At the PET-OMat-S (machine-learned potential) level, EuMnSbF [Pmmn, orthorhombic] (at 1.5 GPa) (remark: doubtful: it relaxed to a cell whose proportions differ from the given one's by over 8%) shows a lowest optical phonon at the zone centre (negative if imaginary) of 61.79 cm⁻¹. At the r²SCAN level, LuFeO3 [R-3c, rhombohedral] shows a formation energy of -2.61 eV/atom. At the HSE level, ZrFe5 [F-43m] (at 5 GPa) shows a magnetic moment of 2.04 μB/atom. At the PET-OMat-S (machine-learned potential) level, VCu7 [Fm-3m, cubic] shows a longitudinal speed of sound in a polycrystal of 4.727 km/s, a transverse speed of sound in a polycrystal of 2.295 km/s and an elastic Debye temperature of 332.3 K. According to HSE, In3AlN4 [P-43m] has a theoretical smallest direct gap of 1.567 eV. According to WC, SrPdH6 [R-3m, rhombohedral] (-2.25% strain along [0001], no Poisson relaxation) has an energy relative to the unstrained cell of 1.023 meV/atom and a uniaxial stress, positive in tension of -1.520 GPa. At the HSE level, chalcopyrite ZGP shows a theoretical band gap of 1.91 eV. Measurements on it find a band gap of 2.2 eV (chalcopyrite, 298 K). At the r²SCAN level, MgHg2Zn5S8 [P3m1] shows an electron effective mass of 0.19 m_e. At the r²SCAN level, Ta4Mo [R-3m, rhombohedral] (+2.25% strain along [11-20], no Poisson relaxation) shows a mean distance to the nearest neighbour of 2.773 Å, a shortest distance from Ta to its first shell of neighbours of 2.747 Å and a longest distance from Ta to its first shell of neighbours of 3.281 Å. According to PET-MAD-S 1.6 (machine-learned potential), K2InCl5 [C2, monoclinic] has a volume of 34.6 Å³/atom. According to GGA-PBEsol, CoAuIn3 [P3m1] (at 3 GPa) has a resistivity times mean free path, ρλ (along c) of 30.71 10⁻¹⁶ Ω m². At the rigid-ion Morse (force field) level, SiGeO4 [Cc, monoclinic] (+1.6% biaxial strain parallel to (001)) (remark: doubtful) shows a mean in-plane stress, positive in tension of 3.487 GPa. At the PET-MAD-S 1.6 (machine-learned potential) level, In5P2As2Sb [R3m, rhombohedral] shows a formation energy of -0.32 eV/atom. At the DFT-LDA level, ScGe2InSe5 [P3m1] (on the lattice of ScGe2BiSe5) shows a density of states within about 0.2 eV of the Fermi level of 0.311 states/eV per atom. According to PBEsol+DMFT, TaNb4 [I4/m, tetragonal] has a largest lasting moment of a d shell in the paramagnet of 0.139 μB, a largest instantaneous moment of a d shell of 1.741 μB and a mass enhancement of the quasiparticles of 1.095. According to GGA-PBEsol, Fe5Al2 [R-3m, rhombohedral] has a transverse speed of sound in a polycrystal of 3.479 km/s and an elastic Debye temperature of 511.6 K. At the r²SCAN level, BaAg2Sn2 [I4/mmm, tetragonal] shows a lowest optical phonon at the zone centre (negative if imaginary) of 15.21 cm⁻¹. At the r²SCAN level, LiCu2PSe4 [I-42m, tetragonal] shows a density of 4.702 g/cm³, a mean distance to the nearest neighbour of 2.331 Å, a lattice constant a of 5.736 Å, a lattice constant c of 10.33 Å and a mean distance from the Li site to its 4 nearest neighbours of 2.587 Å. At the r²SCAN level, Rh5Ni [P4/mmm, tetragonal] (+1% uniaxial deformation along [001]) shows a lowest optical phonon at the zone centre (negative if imaginary) of 95.67 cm⁻¹. According to HSE12s, SrZn2GaSi [I4mm, tetragonal] (+0.8% uniaxial deformation along [100]) has a theoretical band gap of 0.00 eV. At the HSE level, MoRh2Al [P4/mmm, tetragonal] shows an elastic constant C13 of 177.9 GPa, an elastic constant C33 of 407.6 GPa, an elastic constant C44 of 178.9 GPa, a Poisson's ratio (Hill average) of 0.251, a longitudinal speed of sound in a polycrystal of 6.864 km/s and a transverse speed of sound in a polycrystal of 3.959 km/s. At the HSE level, L10 NiFe (applied [001]–[100] shear of +2.4%) (remark: doubtful: it relaxed to a cell whose proportions differ from the given one's by over 8%) shows a theoretical band gap of 0.00 eV. According to GGA-PBEsol, reidite-type hafnium orthosilicate has a static dielectric constant of 14.9. Measurements on HfSiO4 (I41/amd) find a static permittivity of 9.71 (powder, LCR meter at 1 MHz). According to MACE-MPA-0 (machine-learned potential), Ti2Nb5 [R-3m] (remark: without LO-TO splitting) has a highest zone-center phonon of 214 cm-1.